We ran r²SCAN+D3(BJ)-ATM+SOC on a (10-10)-oriented hexagonal La$_{3}$AuGa$_{3}$Ge$_{2}$ surface (P-62m) (d$_{slab}$ = 6.3 Å) and found that its workfunction is 2.54 eV.

We ran vdW-DF-cx on hexagonal TiRhP (P-62m) and found that its calculated VBM–CBM gap is 0.00 eV.

When a (100)-oriented tetragonal Cs$_{2}$OsO$_{2}$Cl$_{4}$ surface (I4/mmm) (d$_{slab}$ = 14.4 Å) is calculated with HISS, the E$_{vac}$ − E$_{CBM}$ is 3.66 eV.

We ran DFT (r2SCAN) on a (11-20)-oriented hexagonal LaHfAu$_{2}$Ga$_{2}$ surface (P-6m2) (d$_{slab}$ = 4.4 Å) and found that its average distance from each atom to its closest neighbor is 2.838 angstrom, its slab thickness between the outermost nuclei is 2.711 angstrom and its min. internuclear distance is 2.750 angstrom.

We ran DFT (PBEsol) on Si substituting for Au in delta-AuSn (P63/mmc) (1 in 16) and found that its average DOS within approximately ±0.4 eV of the Fermi level is 0.359 states/eV per atom.

We ran hybrid DFT (HSE06) on a Zr dopant on a Hf site in tetragonal Mg$_{2}$HfIn (P4/mmm) (1/8 substitution) and found that its substitutional energy is -0.51 eV.

We ran GAM on Y2PdGa (P4/mmm) and found that its average DOS within approximately ±0.4 eV of the Fermi level is 0.666 states/eV per atom.

We ran r²SCAN+D3(BJ)-ATM on a (010)-oriented orthorhombic LaAsS surface (Pnma) (d$_{slab}$ = 7.9 Å) and found that its surface energy per unit area is 1.08 J/m2.

We ran hybrid DFT (HSE06) on a neutral Pt vacancy (4-fold site) in tetragonal Ca$_{2}$Pt$_{3}$CuAl$_{4}$ (P-4m2) (pure-element reservoirs, 30-atom supercell) (remark: doubtful: it includes the strain energy of another functional's geometry) and found that its defect formation enthalpy ΔH$_{f}$ is 2.54 eV.

We ran DFT (r2SCAN) on the (10-10) surface of Pt5Al (P-62m) (12.4 Å film) and found that its workfunction is 5.28 eV.

We ran DFT (r2SCAN) on orthorhombic YCu$_{2}$Zn (Pnma) and found that its average DOS within approximately ±0.4 eV of the Fermi level is 0.477 states/eV per atom.

We ran hybrid DFT (HSE06) on a (001)-oriented tetragonal Hf$_{2}$VC$_{3}$ surface (I4/mmm) (d$_{slab}$ = 13.3 Å) and found that its average DOS within approximately ±0.2 eV of the Fermi level is 0.205 states/eV per atom.

When monoclinic SnGeBi$_{4}$Te$_{8}$ (P2/m) is calculated with r²SCAN+rVV10, the electron effective mass m* is 0.15 m_0.

When hexagonal Ta$_{3}$Nb$_{5}$N$_{8}$ (P-6m2) is calculated with DFT (LDA), the average DOS within approximately ±0.4 eV of the Fermi level is 0.208 states/eV per atom.

When Cd substituting for Li (site 1 of 2) in Li2TaO3 (Fddd) (12.5% Cd) is calculated with DFT (r2SCAN) (remark: doubtful), the b lattice parameter is 8.497 angstrom.

When an isolated sheet of monoclinic ScGeTe$_{3}$ (P2$_{1}$/m) (1 layer thick) is calculated with rVV10, the average DOS within approximately ±0.2 eV of the Fermi level is 0.498 states/eV per atom.

When a Pb dopant on a Ga site (site 2 of 2) in tetragonal Ag$_{12}$Ga$_{3}$Sn (P4/mmm) (1/6 substitution) is calculated with hybrid DFT (HSE06) (remark: doubtful: it relaxed to a cell whose proportions differ from the given one's by over 8%), the substitutional energy is 0.36 eV.

When P substituting for Te (site 6 of 8) in Cd3Hg5Te8 (Cm) (1 in 16) is calculated with MACE-MPA-0 (machine-learned potential), the substitutional energy is 0.92 eV.

Measurements on undoped ScNbO4 (monoclinic wolframite-type, P2/c) find a band gap of 4.8 eV (powder, UV-vis diffuse reflectance). We ran DD-r²SCANH on a Fe dopant on a Sc site in monoclinic scandium niobate (C2/m) (1/6 substitution) and found that its calculated maximum bandgap in the neighbourhood of the Fermi energy is 5.271 eV, its calculated highest occupied to lowest unoccupied eigenvalue gap is 5.271 eV, its net μ$_{spin}$ per cell is 5 Bohr magnetons and its largest atomic spin magnetic moment is 4.207 Bohr magnetons.

When the (001) surface of ScWN3 (P21/m) (15.0 Å film) is calculated with hybrid DFT (HSE06), the surface energy per unit area is 1.04 J/m2.

We ran DFT (r2SCAN) on a Na dopant on a Ba site (site 2 of 2) in monoclinic Ba$_{2}$HfSe$_{4}$ (P2$_{1}$/m) (x_Na = 12.5%) and found that its unit-cell parameter a is 7.503 angstrom, its b lattice parameter is 7.124 angstrom, its cell length c is 9.208 angstrom, its average bond length at the dopant site (6 nearest neighbors) is 3.348 angstrom and its ΔV$_{atom}$/V$_{atom}$ is -1.482 %.

When a Sc dopant on a Ti site (site 1 of 2) in hexagonal barium titanate (1/6 substitution) is calculated with DFT (PBEsol) (remark: doubtful), the net μ$_{spin}$ per cell is 0.127 Bohr magnetons and the largest atomic spin magnetic moment is 0.013 Bohr magnetons.

We ran PBEsol+D3(BJ) on an isolated sheet of hexagonal bismuth selenobromide (P6$_{3}$mc) (N = 2 layers) (remark: doubtful) and found that its E$_{vac}$ − E$_{CBM}$ is 5.05 eV.

When monoclinic Cd$_{4}$ZnHgSe$_{5}$Te (Cm) is calculated with DFT (PBEsol), the formation energy is -0.47 eV atom⁻¹.

We ran hybrid DFT (HSE06) on the (11-20) surface of Zr4SnC2Se (P-6m2) (5.1 Å film) and found that its workfunction is 3.33 eV.

When the (010) surface of InAl2As3 (Cc) (18.5 Å film) is calculated with AM05, the calculated minimum vertical band gap is 1.451 eV.

When neutral Te on the Sn site (next to 1 Se and 5 Te) in triclinic Sn$_{2}$Ge$_{5}$Se$_{3}$Te$_{4}$ (P1) (pure-element reservoirs, 28-atom supercell) is calculated with hybrid DFT (HSE06) (remark: doubtful: it includes the strain energy of another functional's geometry), the defect formation enthalpy ΔH$_{f}$ is 0.86 eV.

When the neutral H interstitial in orthorhombic Zn$_{2}$CdTe$_{3}$ (Cmc2$_{1}$) (periodic cell with 36 atoms) is calculated with DD-RSH-CAM (remark: doubtful), the calculated maximum bandgap in the neighbourhood of the Fermi energy is 1.002 eV.

When triclinic Zr$_{2}$PdS$_{6}$ (P-1) is calculated with DFT (r2SCAN), the direction-averaged hole mass m$_{h}$ (harmonic mean) is 0.676 m_0.

We ran DFT (PBEsol) on monoclinic Cr$_{4}$Fe (C2/m) and found that its atomic volume is 11.0 Å^3/atom.

When a Pb dopant on a Cu site (site 2 of 3) in orthorhombic Cu$_{2}$GaAlO$_{4}$ (Imm2) (1/8 substitution) is calculated with DFT (r2SCAN), the unit-cell parameter a is 2.907 angstrom, the b lattice parameter is 23.37 angstrom, the cell length c is 5.048 angstrom, the average bond length at the dopant site (2 nearest neighbors) is 2.225 angstrom and the ΔV$_{atom}$/V$_{atom}$ is 3.062 %.

When ZrSn2SSe5 (Cm) is calculated with r²SCAN+D3(BJ), the atomic volume is 25.8 Å^3/atom.